Computed values

Calculations on tetragonal calcium carbide with GW (G₀W₀@LDA) yield a theoretical minimum direct band gap of 4.412 eV. With HSEsol, we obtain for Ga4Te2SeS in P3m1 a theoretical minimum direct band gap of 1.025 eV. With HSE06@PBE, we obtain for KYSi2O6 in P4/mmm (under an applied pressure of 4 GPa) a theoretical minimum direct band gap of 6.540 eV. With PBE+rVV10L, we obtain for HfSSe in P3m1 a theoretical minimum direct band gap of 1.571 eV. With LDA, we obtain for a two-dimensional structure of InGe2SbS5 (biaxial in-plane strain ε = +2.4%) a theoretical minimum direct band gap of 0.803 eV. Calculations on SnSi3O8 in R3m with LDA yield a theoretical minimum direct band gap of 3.238 eV. Calculations on PZT 50/50 in P4mm (under uniaxial strain of +0.8% in the [100] direction) with PBEsol yield a theoretical minimum direct band gap of 2.760 eV. Calculations on SnSi7C8 in Pm ([010], [001] shear strain component = +6.75%) with r2SCAN yield a theoretical minimum direct band gap of 1.923 eV. With r2SCAN+rVV10, we obtain for ZrSnS4 in I-4 a theoretical minimum direct band gap of 1.905 eV. With HSE06@PBE, we obtain for a two-dimensional structure of indium monotelluride a theoretical minimum direct band gap of 1.957 eV. With PBEsol, we obtain for CdZn4S5 in R3m (+2.25% uniaxial strain along [0001]) a theoretical minimum direct band gap of 1.400 eV. In experiments on CdZn4S5 (alloy, F-43m), the band gap is 3.25 eV (film, 190 nm, optical absorption). Calculations on a sheet of TlGaSSe with HSEsol yield a theoretical minimum direct band gap of 2.266 eV. Calculations on thallium lead iodide in Cmcm ([001], [100] shear strain component = +1.5%) with HSEsol yield a theoretical minimum direct band gap of 2.806 eV. When unstrained TlPbI3 (Cmcm) is measured, the band gap is 2.3 eV. Calculations on Ru4GeSi3 in R3 (under uniaxial strain of +1.2% in the [0001] direction) with HSE06@PBE (remark: doubtful: the step to a band edge, which was taken from another method's bands, may not hold here) yield a theoretical minimum direct band gap of 0.376 eV. Calculations on rock-salt MgS in Fm-3m (+1.5% biaxial strain in the (001) plane) with HSE06@PBE yield a theoretical minimum direct band gap of 4.530 eV. With r2SCAN, we obtain for CsKHCl in P4mm (under uniaxial strain of +2.4% in the [001] direction) a theoretical minimum direct band gap of 3.676 eV. Calculations on Tl6SiGeF14 in Cmmm ((100) in-plane biaxial strain of +1.2%) with PBEsol yield a theoretical minimum direct band gap of 3.368 eV. With HSE06@PBE, we obtain for cubic perovskite CsCdBr3 in Pm-3m a theoretical minimum direct band gap of 2.199 eV. In experiments on CsCdBr3 (P63/mmc), the optical gap is 4.1 eV (experimental value quoted from earlier work). Calculations on ScPb2NbO6 in Pmm2 with HSE03 yield a theoretical minimum direct band gap of 3.281 eV. Experimentally, ScPb2NbO6 (alloy, Pm-3m) has a band gap of 3.2 eV (optical absorption edge). Calculations on GeSi2O6 in C222 (+1.5% uniaxial strain along [010]) with LAK yield a theoretical minimum direct band gap of 4.905 eV. With B3LYP, we obtain for orthorhombic calcium bromide a theoretical minimum direct band gap of 6.282 eV. With HSE06, we obtain for InB3O6 in C2 (on the lattice of BiB3O6) a theoretical minimum direct band gap of 3.708 eV. With HSE06@PBE, we obtain for palladium thiophosphate in P-3m1 (under uniaxial strain of +1.5% in the [1-100] direction) a theoretical minimum direct band gap of 2.730 eV. With PBE, we obtain for LiSbHf2O6 in I-42m (under an applied pressure of 8 GPa) a theoretical minimum direct band gap of 1.818 eV.